B3NP2 (space group Imm2) ([010] axis strained uniaxially by -3%) was studied in r2SCAN meta-GGA, where its unit-cell parameter a equals 3.010 Å, its lattice parameter b equals 8.764 Å, its c-axis lattice parameter equals 4.276 Å, its volumetric mass density equals 3.191 g/cm^3, its ⟨dNN⟩ equals 1.713 Å and its shortest B nearest-neighbour distance equals 1.563 Å.

Within DFT (PBEsol), Au2GaLaZn (space group F222) is found to have a unit-cell parameter a of 6.088 Å, a lattice parameter b of 6.095 Å, a volumetric mass density of 10.82 g/cm^3, a ⟨dNN⟩ of 2.727 Å and a mean bond length at the Ga site for 4-fold coordination of 2.576 Å.

Within HSE06 hybrid DFT, LaCoPoO6 (space group P312) is found to have a unit-cell parameter a of 5.159 Å, a c-axis lattice parameter of 5.264 Å, a volumetric mass density of 6.881 g/cm^3 and a ⟨dNN⟩ of 1.982 Å.

Within r2SCAN meta-GGA, hexagonal lithium iodate is found to have a unit-cell parameter a of 5.461 Å, a c-axis lattice parameter of 5.104 Å, a volumetric mass density of 4.582 g/cm^3, a ⟨dNN⟩ of 1.862 Å, a shortest O nearest-neighbour distance of 1.812 Å and a distance from oxygen to the furthest atom in its first coordination sphere of 2.132 Å. Experiment gives it a = 5.481 Å and a density of 4.5 g/cm³ (point group 6).

Within HSE06 hybrid DFT, ZnWO4 (space group P2/c) (+1% uniaxial strain along [010]) is found to have a unit-cell parameter a of 4.686 Å, a lattice parameter b of 5.808 Å, a c-axis lattice parameter of 4.895 Å, a volumetric mass density of 7.809 g/cm^3, a ⟨dNN⟩ of 1.862 Å and a shortest O nearest-neighbour distance of 1.779 Å. Experimentally, ZnWO4 (P2/c) has a = 4.689 Å (single crystal, 293 K, single-crystal X-ray diffraction, on the paper's own axes). Experimentally, unstrained ZnWO4 (P2/c) has a density of 7.87 g/cm³.

chromium ditelluride (space group Cmcm) was studied in rVV10, where its unit-cell parameter a equals 3.715 Å, its lattice parameter b equals 6.390 Å, its c-axis lattice parameter equals 13.22 Å, its volumetric mass density equals 6.504 g/cm^3 and its ⟨dNN⟩ equals 2.710 Å.

ScRhPt2 (space group P4/mmm) was studied in r2SCAN meta-GGA, where its unit-cell parameter a equals 3.925 Å, its c-axis lattice parameter equals 3.997 Å, its volumetric mass density equals 14.51 g/cm^3 and its ⟨dNN⟩ equals 2.776 Å.

cubic zirconium trialuminide (pressurized to 12 GPa) was studied in r2SCAN meta-GGA, where its unit-cell parameter a equals 3.964 Å, its volumetric mass density equals 4.590 g/cm^3, its ⟨dNN⟩ equals 2.803 Å, its shortest Zr nearest-neighbour distance equals 2.803 Å, its distance from zirconium to the furthest atom in its first coordination sphere equals 2.803 Å and its volume change equals -8.639 %. Measurements on ZrAl3 (tetragonal, I4/mmm) at ambient pressure find a density of 4.1 g/cm³. Measurements on ZrAl3 (Pm-3m) at ambient pressure find a = 4.08 Å.

Within r2SCAN meta-GGA, magnesium orthovanadate (space group Cmce) (+1% (100) biaxial strain) is found to have a unit-cell parameter a of 5.992 Å, a lattice parameter b of 11.55 Å, a c-axis lattice parameter of 8.372 Å, a volumetric mass density of 3.470 g/cm^3, a ⟨dNN⟩ of 1.793 Å and a shortest O nearest-neighbour distance of 1.695 Å. In the lab, Mg3V2O8 (Cmce) shows a = 6.061, b = 11.44, c = 8.312 Å (powder XRD, on the paper's own axes). In the lab, unstrained Mg3V2O8 (orthorhombic, Cmce) shows a density of 3.473 g/cm³ (calculated from unit cell, X-ray).

AuSiY (space group P-6m2) was studied in DFT (PBEsol), where its unit-cell parameter a equals 4.274 Å, its c-axis lattice parameter equals 3.742 Å, its volumetric mass density equals 8.806 g/cm^3 and its ⟨dNN⟩ equals 2.677 Å.

Al5N2PAs2 (space group R3m) was studied in r2SCAN meta-GGA, where its unit-cell parameter a equals 3.618 Å, its c-axis lattice parameter equals 44.97 Å, its volumetric mass density equals 3.360 g/cm^3 and its ⟨dNN⟩ equals 2.124 Å.

Be2Cl5Cs (space group C2) was studied in DFT (PBEsol), where its unit-cell parameter a equals 10.34 Å, its lattice parameter b equals 5.323 Å, its c-axis lattice parameter equals 7.374 Å, its volumetric mass density equals 2.713 g/cm^3, its ⟨dNN⟩ equals 2.179 Å and its conventional unit cell angle β equals 98.09 °.